First-principles data

Calculations on the lead zirconium titanium oxide Pb<sub>2</sub>ZrTiO<sub>6</sub> (I4mm) (biaxial ε<sub>∥</sub> = -1.6%, (001) plane) with PBE yield a cell volume per atom of 14 Å³ per atom.
With r2SCAN+rVV10, we obtain for ZnSiN<sub>2</sub> (P-6m2) (P = 6 GPa) a cell volume per atom of 11 Å³ per atom.
Calculations on the yttrium scandium aluminum nitride YSc<sub>4</sub>AlN<sub>6</sub> (Cm) with r²SCAN yield a cell volume per atom of 12 Å³ per atom.
With rVV10, we obtain for LiPO3 (R3m) a cell volume per atom of 15 Å³ per atom. Experimentally, LiPO3 (P21/c) has a volume of 11.91 Å³/atom (diffraction).
Calculations on A-La<sub>2</sub>O<sub>3</sub> (P = 3 GPa) with PBE yield a cell volume per atom of 16 Å³ per atom. In the lab, La2O3 (Ia-3) at ambient pressure shows a volume of 18.62 Å³/atom (diffraction).
With r²SCAN, we obtain for hexagonal close-packed La (biaxial ε<sub>∥</sub> = -0.8%, (0001) plane) a cell volume per atom of 37 Å³ per atom. In experiments on unstrained La (Fm-3m), the volume is 37.03 Å³/atom (diffraction).
With PBE, we obtain for the calcium lead titanium oxide CaPbTi<sub>2</sub>O<sub>6</sub> (P4mm) (+1.5% axial strain in the [110] direction) a cell volume per atom of 13 Å³ per atom.
Calculations on the barium manganese mercury sulfide Ba<sub>2</sub>MnHgS<sub>4</sub> (P4/mmm) with PBE yield a cell volume per atom of 30 Å³ per atom.